According to HISS, Fe1 Pd1 S2 (P-6m2, no. 187) (P = 8 GPa) has a calculated bandgap of 0.00 eV. According to PET-OMat-S (machine-learned potential), In2 N3 Ti5 (R-3m, no. 166) has a C44 of 96.18 GPa, a Poisson's ratio ν_H in the Hill approximation of 0.243, a speed of sound (longitudinal, polycrystalline) of 6.507 km/s, a transverse wave speed c_T in a polycrystalline solid of 3.793 km/s and a Debye temperature Θ_D from the average sound velocity of 525.4 K. According to RPA@r²SCAN, silver bismuth ditelluride (R-3m, no. 166) (P-3m1 symmetry prior to optimization) has a heat of formation of -0.16 eV atom⁻¹. At the MS0 level, Pb4 S2 Se1 Te1 (I-42m, no. 121) shows a calculated E_g (direct) of 0.810 eV. At the PET-MAD-S 1.6+D3(BJ) (machine-learned potential) level, Cd2 Cu4 Ge2 S1 Se1 Te6 (Cm, no. 8) (+3% (001) biaxial strain) shows a strain energy of 13.39 meV atom⁻¹ and a ⟨σ_∥⟩ (tension positive) of 2.665 GPa. According to HSE06, Ga1 Rh1 Te8 V3 (R3m, no. 160) has a calculated bandgap of 0.00 eV. According to r2SCAN, Rh1 Ta5 (Cmmm, no. 65) (+3% uniaxial strain parallel to [100]) has an average volume per atom of 17.3 Å3/atom. According to PBEsol, As3 Mo2 (C2/m, no. 12) has a near-Fermi-level density of states (DOS, window half-width ≈ 0.2 eV) of 0.397 states/eV per atom. At the PBEsol level, Au3Ag4Si (P4/mmm) (at 9 GPa) shows a near-Fermi-level density of states (DOS, window half-width ≈ 0.2 eV) of 0.277 states/eV per atom. According to GFN1-xTB (tight binding), Ga3AlPAs3 (Pmm2) (+3% uniaxial strain along [100]) has a strain energy of 4.919 meV atom⁻¹ and a σ (uniaxial, tension positive) of 2.274 GPa. At the N12-SX level, Mn3 Te8 W1 (R-3m, no. 166) shows a calculated bandgap of 0.00 eV. At the r²SCAN+rVV10 level, As2 C2 F12 N2 Te4 (P2_1/c, no. 14) (P = 4 GPa) shows a calculated E_g (direct) of 1.520 eV. At the r2SCAN level, nickel digermanide (Cmce, no. 64) shows an average volume per atom of 14.8 Å3/atom. At the TM level, Ag1 Al4 Ba2 Mg1 (C2/m, no. 12) (ε = +1.6% along [010], all other strain components zero) shows a near-Fermi-level density of states (DOS, window half-width ≈ 0.2 eV) of 0.701 states/eV per atom. According to r²SCAN+rVV10, LaCoNiGa5 (C2/c) (remark: doubtful: it includes the strain energy of another functional's geometry) has an energy relative to the Imm2 ordering of -1.099 meV atom⁻¹. At the r²SCAN+D3(BJ) level, Hf4Se7Te (P3m1) shows an average volume per atom of 25.9 Å3/atom. At the rMS-RPBEl level, Co1 O4 Pt1 (I4_1md, no. 109) (in the ferromagnetic phase) shows a near-Fermi-level density of states (DOS, window half-width ≈ 0.4 eV) of 0.495 states/eV per atom, a DOS spin polarization near E_F of -33.63 % and a largest atomic spin magnetic moment of 0.237 Bohr magnetons. At the PBEsol level, C3 Cd2 Hg1 N6 (C2/m, no. 12) shows an average volume per atom of 13.4 Å3/atom. At the HSE06+D3(BJ) level, Re1 Se4 V1 (Cm, no. 8) (P = 4 GPa) shows an average volume per atom of 17.6 Å3/atom. At the MACE-MPA-0 (machine-learned potential) level, Cu1 Ga1 Te4 Zn2 (I-42m, no. 121) shows a heat of formation of -0.40 eV atom⁻¹. At the vdW-DF-cx level, In3Ga2P5 (R-3m) (on the lattice of In3Al2P5) shows a near-Fermi-level density of states (DOS, window half-width ≈ 0.2 eV) of 0.484 states/eV per atom. At the SCAN0 level, Cd3 S1 Se3 Zn1 (P3m1, no. 156) shows a calculated E_g (direct) of 2.485 eV. According to HSE06+D3, C19H14F6N2 (P-1, no. 2) (P = 1 GPa) has an average volume per atom of 9.4 Å3/atom. Experiment gives C19H14F6N2 (P-1) at ambient pressure a volume of 10.38 Å³/atom (90 K, diffraction). According to r2SCAN, Ge1 Ru1 Si1 (Pnma, no. 62) has a heat of formation of -0.24 eV atom⁻¹. According to HSE12, Au3 W1 (Pmmn, no. 59) (-0.75% uniaxial strain parallel to [010]) has a near-Fermi-level density of states (DOS, window half-width ≈ 0.2 eV) of 0.704 states/eV per atom. According to PET-OMat-S (machine-learned potential), YFe2C2 (I4/mmm) has a minimum optical phonon frequency ω_min at the Γ point (imaginary modes negative) of 111.6 cm^-1. At the HSE06 level, silver gallium diselenide (P4_2/m, no. 84) shows an average volume per atom of 34.8 Å3/atom. Measurements on AgGaSe2 (I-42d) find a volume of 24.42 Å³/atom (diffraction). At the r²SCAN+D3(BJ) level, Ta2 Te3 (C2/m, no. 12) (-0.5% uniaxial strain parallel to [010]) shows a near-Fermi-level density of states (DOS, window half-width ≈ 0.2 eV) of 0.355 states/eV per atom, a strain energy of 0.355 meV atom⁻¹ and a σ (uniaxial, tension positive) of -0.623 GPa. At the r2SCAN level, alpha-hexacelsian (barium aluminum silicate) shows an average volume per atom of 14.6 Å3/atom. As measured, BaAl2Si2O8 (P21/c) has a volume of 14.35 Å³/atom (diffraction). At the LDA level, carbon diselenide (P4_2/mnm, no. 136) (at 4 GPa, initial structure P41212) (remark: doubtful: it includes the strain energy of another functional's geometry) shows an enthalpy relative to the P42/mnm phase of 6.40 meV atom⁻¹. According to vdW-DF-cx, As3 Cd2 Ge2 K1 (R-3m, no. 166) has an average volume per atom of 25.9 Å3/atom. According to r2SCAN, Ag1 Ba2 Li1 P2 (P-6m2, no. 187) has a minimum optical phonon frequency ω_min at the Γ point (imaginary modes negative) of 66.96 cm^-1.